Calculated properties

DFT (PBEsol) predicts that Fe$_6$GaSn (No. 123) (+0.75% shear deformation between [100] and [001]) has a density of electronic states g(E) within roughly 0.2 eV on either side of the Fermi level of 0.533 states/eV per atom, a near-E$_F$ spin polarization of -66.86 %, a maximum local spin moment of 2.320 μB, a strain energy per atom of 0.275 meV per atom and a shear component of the stress tensor of 0.942 GPa.
optB88-vdW predicts that CoCuNiPt (No. 47) has a calculated energy band gap of 0.00 eV.
DFT (PBEsol) predicts that AlRh$_2$Ti (No. 123) has a calculated energy band gap of 0.00 eV.
MACE-MPA-0 (machine-learned potential) gives wurtzite MgS (P63mc) (started as Cmc21) a bulk elastic modulus of 55 GPa. Experimentally, MgS (Fm-3m) has a bulk modulus of 78.9 GPa (powder, high-pressure equation of state).